AgCd2Fe (No. 123) was studied in GGA-PBEsol, where its net moment equals 0.60 μB/atom.
Within HSE03, Ni2PtMn (No. 12) is found to have a net moment of 1.54 μB/atom.
VCdInBr6 (No. 149) (in the InMnVBr6 lattice) was studied in HISS, where its net moment equals 0.22 μB/atom.
CdRhF6 (R-3) was studied in DFT-LDA, where its net moment equals 0.12 μB/atom.
Experiment gives unstrained Mn2CoAl (F-43m) a saturation moment per atom of 0.4875 μB (polycrystal, 5 K, SQUID). Within WC, Mn2CoAl (F-43m) (+1.5% shear strain between [110] and [001]) (remark: doubtful: the run may have ended in a false, metastable or unconverged electronic or spin state) is found to have a net moment of 1.86 μB/atom.
EuFeCoP2 (I-4m2) was studied in GGA-PBEsol, where its net moment equals 1.36 μB/atom.
Within r²SCAN+rVV10, HfCo2Ag (P4/mmm) (on the lattice of HfCo2Cu) is found to have a net moment of 0.22 μB/atom.
CoSrO2 (No. 152) was studied in r²SCAN, where its net moment equals 0.75 μB/atom.
Experiment gives Mn2DySi2 (I4/mmm) a saturation moment per atom of 1.31 μB (ThCr2Si2 type, powder, 4.2 K, at 20 kOe, Faraday method). Mn2DySi2 (No. 139) was studied in HSE, where its net moment equals 2.58 μB/atom.
Within PBEsol+SOC, Fe2InGe (Fm-3m) (remark: not the ground state) is found to have a net moment of 0.76 μB/atom.
Within DFT-LDA, CoIrScO6 (No. 149) (in the LaIrCoO6 lattice) is found to have a net moment of 0.21 μB/atom.
MnHfO3 (R-3) was studied in GGA-PBEsol, where its net moment equals 0.00 μB/atom.
Co4LuY3C4 (No. 121) was studied in HSE, where its net moment equals 0.65 μB/atom.
Within MS-B86bl, Au4MnHf (No. 123) (pressure: 8 GPa) is found to have a net moment of 0.68 μB/atom.
In the lab, unstrained Mn3Ge (D0_22, I4/mmm) shows a saturation moment per atom of 0.23 μB (298 K, composition Mn3.4Ge). L12 Mn3Ge (Pm-3m) (+1.2% uniaxial strain along [001]) was studied in GGA-PBEsol, where its net moment equals 1.25 μB/atom.
Within AM05, titanium arsenide (No. 187) is found to have a net moment of 0.35 μB/atom.
Sr2RuInO6 (Fm-3m) (on the lattice of Sr2RuAlO6) was studied in HSE12s, where its net moment equals 0.30 μB/atom.
As measured, unstrained GaMnGe (P4/nmm) has a net moment of 0.553 μB/atom (at 4.2 K, from the saturation magnetisation). GaMnGe (No. 129) (biaxial ε∥ = -3.6%, (100) plane) was studied in rVV10, where its net moment equals 0.57 μB/atom.
RbReCl6 (R-3) (+1% biaxial strain in the (10-10) plane, other dimensions held) was studied in GGA-PBEsol, where its net moment equals 0.25 μB/atom.
Within GGA-PBEsol, Ir3CoNb2 (No. 166) is found to have a net moment of 0.09 μB/atom.
Within vdW-DF-C09, iron monoaluminide (No. 63) is found to have a net moment of 0.84 μB/atom.
Ni2CoPt6Cd3 (No. 12) was studied in DFT-LDA, where its net moment equals 0.33 μB/atom.
Within GGA-PBEsol, iron(II) oxide (No. 36) (in the MnO lattice) is found to have a net moment of 0.00 μB/atom.
Experimentally, MnSe2 (P-3m1) has a saturation moment per atom of 1.3 μB (monolayer, film, approximate, MBE-grown on GaSe-seeded GaAs). 1T-manganese diselenide was studied in r²SCAN+rVV10, where its net moment equals 1.01 μB/atom.